Hg1 Se1 Sn1 Te1 [#31] | DFT (LDA) | calculated bandgap 0.00 eV
Mo1 O6 W1 [#123], under biaxial strain of +1.5% in the (001) plane, other dimensions fixed | DFT-PBE | calculated bandgap 0.15 eV
Ge2 Sc2 Se5 [#164] | DFT-HSE06 | calculated bandgap 1.19 eV
Lu1 S4 V1 [#141], uniaxial [110] strain of -3%, laterally clamped | rSCAN | calculated bandgap 0.74 eV
Ge1 Si2 [#164] | B3PW91 | calculated bandgap 1.58 eV
In1 N5 Sc4 [#139] | DFT-PBEsol | calculated bandgap 0.18 eV
Pt3 S2 Se8 Zr2 [#164] | r²SCAN+rVV10 | calculated bandgap 0.00 eV
FeF3 [Pm-3m], +1.6% biaxial strain in the (001) plane | HSEsol | calculated bandgap 3.42 eV
Al1 C2 V1 [#160] | DFT-PBEsol | calculated bandgap 0.84 eV
Ag1 Cu1 Li4 Sb2 [#160] | DFT-PBE | calculated bandgap 0.38 eV
As2 Ga5 P2 Sb1 [#160] | DFT-r2SCAN | calculated bandgap 0.20 eV
1T-PtSe2 [#164], uniaxial strain ε = -2% along [1-100] | LDA (VWN) | calculated bandgap 0.00 eV [measured: PtSe2 (1T, P-3m1): band gap = 0.62 eV (film, bilayer, scanning tunneling spectroscopy)]
Cu2 S4 W1 [#111], +3% isotropic strain within the (001) plane | rev-vdW-DF2 | calculated bandgap 1.26 eV [measured: Cu2 S4 W1 (I-42m): optical gap = 2.1 eV (roughly, at an unstated temperature, by diffuse reflectance, on a powder)]
Ge1 O8 Si2 Sn1 [#35], uniaxial strain ε = +1.2% along [100] | rSCAN | calculated bandgap 3.08 eV
Pb1 S2 Sn1 [#166] | DFT-r2SCAN | calculated bandgap 0.00 eV [measured: Pb1 S2 Sn1 (Pnma): optical gap = 1.05 eV]
Cd1 Hg2 Te3 [#156] | PBE0 (remark: doubtful: the run may have ended in a false, metastable or unconverged electronic or spin state) | calculated bandgap 0.33 eV